Computed values

crystal, space group, system, expt., theory, remark, result
PbSi3Ge4, "R3m, No. 160", -, -, HSE06, -, density of electronic states g(E) within roughly 0.2 eV on either side of the Fermi level 0.067 states/eV per atom
SrLa2Se2F4, "I4/mmm, No. 139", in the SrLa2S2F4 lattice, -, r²SCAN, -, calculated E_gap 1.77 eV
K3BiTe4, I-43m, -, -, PBEsol, -, ΔHf -0.57 eV/atom
MoNiRu, "P-6m2, No. 187", in the MoNiCu lattice, -, HSE06, -, magnetic moment 0.49 Bohr magnetons per atom
Ca3SSe2, "Immm, No. 71", -, -, GW (G₀W₀@r²SCAN), -, calculated Eg^dir 4.552 eV
LaRhGa, "C2/m, No. 12", in the LaCuGa lattice, -, LDA, -, density of electronic states g(E) within roughly 0.2 eV on either side of the Fermi level 0.770 states/eV per atom
LiLa2FeO6, "R-3, No. 148", -, -, r²SCAN+rVV10, not the ground state, magnetic moment 0.30 Bohr magnetons per atom
beta-TeO3, -, (10-10) plane strained biaxially by +1.6%, "unstrained TeO3 (R-3c): a = 4.9, c = 13.02 Å (powder X-ray diffraction), density 5.07 g/cm³", r²SCAN, -, c lattice constant 13.29 Å; ρ 6.170 g cm⁻³; nearest-neighbor distance averaged over all atoms 1.923 Å; shortest Te–neighbor distance in the first coordination shell 1.922 Å; maximum distance from Te to its first-shell neighbors 1.931 Å; out-of-plane strain ε⊥ for the (10-10) orientation -0.817 %
Ga5As4Sb, "Imm2, No. 44", -, -, PBEsol, -, lowest Γ-point phonon frequency excluding acoustic modes (imaginary reported as negative) 52.20 cm^-1
BaAgBi, "P63/mmc, No. 194", -, -, WC, -, calculated E_gap 0.00 eV
Mg3Cd2, "C2/m, No. 12", -, -, r²SCAN, -, ρ 4.401 g cm⁻³; nearest-neighbor distance averaged over all atoms 2.857 Å; average distance from Cd to its 10 nearest neighbors 3.000 Å
Lu4SnC2Bi, "P-6m2, No. 187", in the Lu4SnC2Sb lattice, -, PET-OMat-S (machine-learned potential), -, lowest Γ-point phonon frequency excluding acoustic modes (imaginary reported as negative) 37.70 cm^-1
MgLiCuSnS4, "I-4, No. 82", -, -, r²SCAN, -, conduction-band effective mass 0.29 m0
ScCdNi4, F-43m, +2% uniaxial strain along [001], -, WC, -, volume per atom 13.1 Å³ per atom
In4Bi3SbS12, "Pm, No. 6", -, -, r²SCAN, doubtful, hole effective mass (harmonic mean over directions) 1.357 m0
NaBeAs, "P-6m2, No. 187", -, -, rSCAN, -, calculated E_gap 0.88 eV